Simulation summary

Calculations on Lu₂In₃Zn₃ [Pmm2] with PET-OMAD-S (machine-learned potential) yield a formation energy from the elements of -0.29 eV atom⁻¹.
With PBE, we obtain for GeSi3 [Pm] (-1.5% biaxial strain in the (001) plane) a computed Eg (direct) of 0.486 eV.
With r²SCAN, we obtain for ScTiO3 [R-3c] a magnetization M of 0.20 μB/atom.
With PBEsol, we obtain for AlInN₂ [Cmmm] a mass density of 6.697 g/cm³, an average nearest-neighbor distance of 2.113 Å, a length of lattice vector a of 6.163 Å, a unit-cell parameter b of 12.36 Å, a lattice constant c of 4.423 Å and an average Al-site bond length (6 nearest neighbors) of 2.131 Å.
Calculations on KLaZr2O6 [I-42m] (-1.2% biaxial strain in the (001) plane) with SevenNet-l3i5 (machine-learned potential) yield a volume of 14.1 Å3/atom.
Calculations on Sn₃O [R3̄c] with PBE yield a mean density of states in a window of roughly ±0.2 eV centred on EF of 0.583 states/eV per atom.
With PBE, we obtain for CsAgF3 perovskite [I4/mcm] (+3% biaxial strain in the (001) plane) a length of lattice vector a of 6.780 Å, a lattice constant c of 8.617 Å, a mass density of 4.993 g/cm³, an average nearest-neighbor distance of 2.324 Å, a shortest Cs–neighbor distance in the first coordination shell of 3.239 Å and a d_max from Cs to its first coordination shell of 3.390 Å. Experiment gives unstrained CsAgF3 (I4/mcm) a = 6.489, c = 8.52 Å (powder, X-ray diffraction).
Calculations on HgCuSTe [P3m1] with PBEsol yield a volume of 24.6 Å3/atom.